DFT results

DFT (r2SCAN) gives a two-dimensional structure of TbLaTe₆ (both in-plane lattice constants changed by +1.6%) a density of states within about 0.2 eV of the Fermi level of 0.254 states/eV per atom, a spin polarisation near the Fermi level of -7.61 % and a largest spin moment on one atom of 5.967 μB.

GFN1-xTB (tight binding) predicts that monoclinic PdNi₃Si₄ (space group Pm, no. 6) (remark: doubtful: it relaxed to a cell whose proportions differ from the given one's by over 8%) has a lowest optical phonon at the zone centre (negative if imaginary) of 72.35 cm⁻¹.

PBEsol+D3(BJ) gives γ-Si₃N₄ (space group Fd3̄m, no. 227) (remark: doubtful: it includes the strain energy of another functional's geometry) a formation energy of -1.31 eV per atom. Experiment gives Si3N4 (Fd-3m) a formation enthalpy of -776 kJ/mol (powder, oxide melt drop solution calorimetry).

DFT (PBE) gives monoclinic CdHg₅Te₆ (space group C2, no. 5) a lattice constant a of 21.99 Å, a lattice constant b of 4.835 Å, a lattice constant c of 7.979 Å, a density of 7.749 g/cm³, a mean distance to the nearest neighbour of 2.749 Å and a β of the conventional cell of 108.1 °.

rSCAN predicts that tetragonal Hf₂TaC₃ (space group I4/mmm, no. 139) has a density of states within about 0.2 eV of the Fermi level of 0.200 states/eV per atom.

GW (G₀W₀@PBE) gives B3 MgO a computed smallest direct gap of 5.610 eV. Experiment gives MgO (magnesia, Fm-3m) a band gap of 7.8 eV.

DFT (PBE) predicts that galena (PbS) (uniaxial strain ∥ [111]: +3.6%, transverse dimensions constant) has a mean distance to the nearest neighbour of 3.040 Å, a shortest distance from S to its first shell of neighbours of 3.040 Å and a longest distance from S to its first shell of neighbours of 3.040 Å.

DFT (PBE) gives orthorhombic Zr₃Ta₃Mo₂Si₄ (space group Amm2, no. 38) a density of states within about 0.4 eV of the Fermi level of 0.650 states/eV per atom.